First-principles data

[PBE] cubic sodium antimonide: magnetic moment per atom = 0.00 μB/atom
[r2SCAN] hexagonal GaWV4C4 (space group P-6m2, No. 187): average volume per atom = 10.4 A^3/atom
[r²SCAN+U fit to orders] tavorite iron fluorosulfate (space group C2/c, No. 15), transition: Néel: molecular-field Néel point (fit to ordered spin states) = 229 K, Curie–Weiss temperature ΘCW from exchange parameters fitted to magnetic orderings = -258 K, magnon band width W_mag (fit to spin configurations) = 25 meV, magnon speed from a fit to the energies of magnetic configurations = 12.3 km/s; vs expt.: Curie-Weiss temperature = -194 K (fitted from 200 to 300 K, from the magnetic susceptibility, on a powder)
[r2SCAN] tetragonal AuSrF (space group P4/nmm, No. 129): density ρ = 8.09 g/cc, atomization energy per atom = 4.46 eV atom⁻¹
[r²SCAN+rVV10] MnOBr (space group P21/m): largest atom-resolved magnetic moment = 3.23 μ_B, saturation magnetization = 0.00 T, magnetic energy difference ΔE = E_other − EFM (lowest-energy other order) = -38 meV per magnetic atom
[r2SCAN] cubic Ni20Mg2B7 (space group Fm-3m, No. 225): formation enthalpy = -0.22 eV atom⁻¹
[r²SCAN+U] Cs2MnBr6 (space group Fm-3m): computed bandgap = 0.59 eV
[r²SCAN+U] orthorhombic MnTl2I4 (space group Cmmm, No. 65): density ρ = 5.00 g/cc, E_compound − E_competing phases = 39 meV per atom
[r²SCAN+rVV10 with independent particles and HSE06's gap] monoclinic PtRaI6 (space group C2/c, No. 15), gap: HSE06, wavelength: 589, thickness: 500: ion-clamped dielectric constant within the independent-particle approximation (IPA) = 7.84
[r2SCAN] Ag2AuIn6 (space group I4/mmm): bulk elastic modulus = 59 GPa
[r2SCAN] LuSbO4 (space group C2/c): formation enthalpy = -2.56 eV atom⁻¹
[r²SCAN+rVV10] BaGeF6 (space group R-3m): density ρ = 4.96 g/cc, E_compound − E_competing phases = -125 meV per atom, atomization energy per atom = 4.87 eV atom⁻¹; vs expt.: density = 4.56 g/cm³